Calculated properties

We ran DFT-r2SCAN on CrPSe3 (space group C2/m) and found that its formation energy is -0.41 eV/atom.
We ran learned potential, on a structure that it relaxed and DFT didn't on the Ir2SnTe (10-10) surface (space group P-6m2) (slab: large) and found that its hydrogen adsorption energy predicted by a machine-learning interatomic potential on a structure optimised by the potential rather than by DFT is -0.63 eV, its oxygen adsorption energy predicted by a machine-learning interatomic potential on a structure optimised by the potential rather than by DFT is 1.51 eV and its ΔΔE_ads(H − O) with both relaxation and energies from a machine-learning interatomic potential and no DFT relaxation is -2.15 eV.
When Hf4TaGe3 (space group I4/mcm) is calculated with DFT-r2SCAN, the formation energy is -0.67 eV/atom.
When Al3VO6 (space group R3) is calculated with SCAN, the mean atomic volume is 8.9 A^3/atom.
When the TaSn2 (011) surface (space group Fddd) is calculated with DFT-PBEsol, the specific surface energy is 1.29 J/m^2.
When Cu2SiSe3 (space group Cc) is calculated with r2SCANh, the formation energy is -0.41 eV/atom.
We ran the study of doping limits (r2SCAN, against HSE06's band edges) on Na3AuO3 (space group P42/mnm) and found that its p-type Fermi-level pinning energy above the valence-band maximum is 0.47 eV and its E_CBM − E_pin for n-type doping is 0.66 eV.
When Sc8Te7 (space group I4/mmm) is calculated with r2SCAN+rVV10, the net magnetization is 0.00 μB/atom.
When the (001) surface of PaV2Si2C (space group P4/mmm) is calculated with DFT-PBEsol, the specific surface energy is 2.28 J/m^2.
We ran DFT-r2SCAN on the (011) surface of Cs2RbTeF (space group Imma) and found that its specific surface energy is 0.31 J/m^2.
When PdS2 (space group C2/c) is calculated with DFT-HSE06, the theoretical bandgap is 1.09 eV. In experiments on PdS2 (Pbca), the band gap is 0.7 eV.
We ran r2SCAN+rVV10 on Ca5Ag3 (space group I4/mcm) and found that its elongation of the equilibrium crystal shape is 1, its Wulff shape flatness is 1.13, its fractional area of the dominant set of symmetry-equivalent faces on the Wulff polyhedron is 26 %, its Wulff-averaged surface energy is 0.73 J/m^2, its E_f of a 5 nm nanoparticle is -0.071 eV/atom and its equilibrium morphology sphericity is 0.97.
We ran QSGW with the vertex on GeSi2 (space group I41/amd) and found that its vertex-corrected QSGW band gap is 1.24 eV and its vertex-corrected QSGW direct band gap is 1.24 eV.
When LiY7Cu16O32 (space group P2) is calculated with B3LYP, the net magnetization is 0.00 μB/atom.
We ran DFT-r2SCAN on the YMgWO5 (100) surface (space group Pbam) and found that its specific surface energy is 0.89 J/m^2.
When BeV2O6 (space group C2) is calculated with derived from HSE06, and from the study of self-trapping (r2SCAN, with the carrier's self-interaction removed), with any spin-orbit correction, the theoretical band gap (including any spin-orbit correction) minus the self-trapped electron level depth is 3.19 eV.